Calculated properties

We ran LDA (VWN) on Zn₂MgSe₃ (P3m1) and found that its hole mass (harmonic mean over directions) is 0.265 m_e.
We ran r2SCAN+SOC on La11Ni4In9 (Cmmm) (+2.25% shear strain between [001] and [010]) and found that its density of states within about 0.4 eV of the Fermi level is 0.642 states/eV per atom.
We ran PBE on Na₃OI (Pm3̄m) (+2.4% biaxial strain in (001), no Poisson relaxation) and found that its lowest optical phonon at the zone centre (negative if imaginary) is 84.93 cm⁻¹, its mean electronic relative permittivity is 3.668 and its long-wavelength refractive index (mean over directions) is 1.915.
We ran PBE on LaAu₃SiAl (P2/m) (lattice parameters set to LaAu₃GaAl values) and found that its mean distance to the nearest neighbour is 2.801 Å and its mean distance from the Si site to its 8 nearest neighbours is 2.774 Å.
When Y2GaP3 (P-6m2) is calculated with r²SCAN, the formation energy is -1.00 eV per atom.
When 3R-NbSe₂ (R3m) (-4.5% biaxial strain in (0001), no Poisson relaxation) is calculated with GFN1-xTB (tight binding), the density of states within about 0.2 eV of the Fermi level is 1.344 states/eV per atom, the mean Fermi velocity is 1.560 10⁵ m/s, the energy relative to the unstrained cell is 29.18 meV/atom and the mean in-plane stress, positive in tension is -6.796 GPa.
When NbMoS4 (P-6m2) (+2% biaxial strain in the (0001) plane) is calculated with WC, the density of states at the Fermi level is 0.460 states/eV per atom.
When GaCuF₄ (Cmmm) is calculated with MS2 (remark: doubtful), the density of states within about 0.2 eV of the Fermi level is 0.233 states/eV per atom.
We ran SCAN on MnZrCaSrO₆ (Pmmm) (remark: doubtful: it includes the strain energy of another functional's geometry) and found that its formation energy is -3.10 eV per atom.
When hexagonal La2O3 (P-3m1) (+1% biaxial strain in the (0001) plane) is calculated with GW (G0W0 from PBE), the computed smallest direct gap is 5.603 eV. In experiments on La2O3 (C-form, Ia-3), the optical gap is 5.6 eV (film, onset of strong absorption, UV absorption edge).
When Ga2AlPAs2 (Pm) is calculated with PBEsol, the computed smallest direct gap is 1.116 eV.
When Al₂Fe₂ZrHf (P6̄2m) is calculated with PBEsol, the net magnetic moment is 0.01 μB per atom.
When Fe7Co4Ni3 (P4/mmm) (-2% uniaxial strain along [001]) is calculated with PBE, the net magnetic moment is 2.01 μB per atom.
When wurtzite MgTe (P6₃mc) is calculated with PBEsol, the shear modulus (Hill average) is 11.14 GPa, the Young's modulus (Hill average) is 30.32 GPa, the elastic constant C11 is 52.40 GPa, the elastic constant C12 is 30.70 GPa and the elastic constant C13 is 26.35 GPa.
When Ti₃SrBa₂O₉ (Amm2) is calculated with PBE, the hole mass (harmonic mean over directions) is 1.324 m_e.
When a two-dimensional (2D) nanosheet of CrAsSe₄ (+1.5% equibiaxial in-plane strain) is calculated with SevenNet-0 (machine-learned potential), the energy relative to the unstrained cell is 2.352 meV/atom and the mean in-plane stress, positive in tension is 0.636 N/m.
When Zr₃HfO₈ (P4̄m2) ((001) in-plane biaxial strain of +0.8%) is calculated with GW (G0W0 from PBE), the computed band gap is 5.49 eV.
When a two-dimensional (2D) nanosheet of InSbTe₃ (-3% equibiaxial in-plane strain) is calculated with PBE, the energy relative to the unstrained cell is 14.81 meV/atom and the mean in-plane stress, positive in tension is -2.480 N/m.
When ScInN2 (P4/mmm) is calculated with PBEsol, the formation energy is -0.89 eV per atom.
When SnAl₂SrO₆ (I4̄2m) is calculated with TASK, the computed band gap is 1.98 eV.
We ran PBE on Ta2O5 (Cmmm) and found that its volume is 14.1 Å³ per atom. Experiment gives Ta2O5 (Pmmm) a volume of 12.73 Å³/atom (diffraction).
We ran r²SCAN on In2GaP3 (Imm2) and found that its computed band gap is 1.50 eV.
We ran vdW-DF-cx on Sr2Hg4CdIn (R-3m) (+0.8% uniaxial strain along [1-100]) and found that its volume is 24.8 Å³ per atom.
When GaFeO₃ (R32) is calculated with MACE-MPA-0 (machine-learned potential), the bulk modulus is 138 GPa. In the lab, GaFeO3 (R3c) shows a bulk modulus of 223 GPa (powder, synchrotron X-ray diffraction in a diamond anvil cell).